Simulation summary

Hf3ScTi4Si8 [Pm], (001) in-plane biaxial strain of +0.8% by PBEsol → V/N 15.9 Å³/atom
w-boron nitride [P6_3mc] by LAK → V/N 6.0 Å³/atom [expt.: BN (F-43m): volume 5.91 Å³/atom (diffraction)]
thorium hexaboride [Pm-3m], (001) in-plane biaxial strain of -0.8% by r2SCAN → V/N 9.8 Å³/atom [expt.: unstrained ThB6 (Pm-3m): volume 9.94 Å³/atom (diffraction)]
TaSi4C3Ge2 [P3m1] by rVV10 → V/N 14.7 Å³/atom
CuBiO2 [Immm], -1.5% biaxial strain in the (010) plane by r2SCAN → V/N 16.2 Å³/atom
Ga5P3As2 [R3m], -0.5% uniaxial strain along [0001] by GFN1-xTB (tight binding) → V/N 23.0 Å³/atom
matlockite-type CaFCl by PET-OMat-S+D3(BJ) (machine-learned potential) → V/N 17.0 Å³/atom [expt.: volume 17.23 Å³/atom (diffraction)]
Zn3In2Te6 [P3m1] by PBE+D3(BJ) → V/N 30.5 Å³/atom
phenacite-type trigermanium tetranitride, uniaxial strain ε = +1.5% along [0001] by PBE → V/N 13.1 Å³/atom
caesium hexachlororuthenate(IV) [Fm-3m] by CHGNet 0.3.0 (machine-learned potential) → V/N 32.7 Å³/atom
3R-tungsten(IV) sulfide [R3m], (10-10) in-plane biaxial strain of +1% by GFN1-xTB (tight binding) → V/N 17.2 Å³/atom [expt.: unstrained WS2 (R3m): volume 17.74 Å³/atom (diffraction)]
SrPbF4 [R-3m], (0001) in-plane biaxial strain of -2% by PBE → V/N 17.1 Å³/atom